Q: What does r2SCAN+rVV10 give for Ga3TaSi2N4 (space group P-6m2)?
A: The E_f is -0.80 eV per atom.

Q: What does r2SCAN+D4 give for ZnB2O4 (space group C2)?
A: The mean atomic volume is 9.6 Å^3/atom.

Q: What does r²SCAN give for Ba4ZrO6 (space group R-3c)?
A: The E_f is -3.10 eV per atom.

Q: What does HSE06 give for SnICl (space group Pnma)?
A: The calculated Eg^dir is 3.15 eV.

Task: estimate the PBE0 result for V2O5 (space group P4/n).
Answer: net magnetization 0.00 μB per atom

Task: estimate the r²SCAN result for alpha-SnSe.
Answer: electron density-of-states effective mass 0.74 mₑ, minimum directional electron effective mass 0.09 mₑ, m*e along the heaviest axis 0.46 mₑ, CB to CB+1 separation ΔE at the CBM k-point 2.53 eV, hole density-of-states effective mass 0.60 mₑ and hole effective mass in the lightest direction 0.17 mₑ
Experiment gives it a hole mass of 0.15 m_e (orthorhombic, density-of-states).

Task: estimate the HSE06 result for LiNiO2 (space group P21/c).
Answer: calculated Eg^dir 2.43 eV and theoretical density 4.94 g/cm^3
In experiments on LiNiO2 (R-3m), the band gap is 0.4 eV (powder). In experiments on LiNiO2 (layered, R-3m), the density is 4.8 g/cm³ (theoretical (crystallographic) density).

Task: estimate the r2SCAN+rVV10 result for HfSb2SeS4 (space group C2/m) (spin-restricted).
Answer: E_f -0.83 eV per atom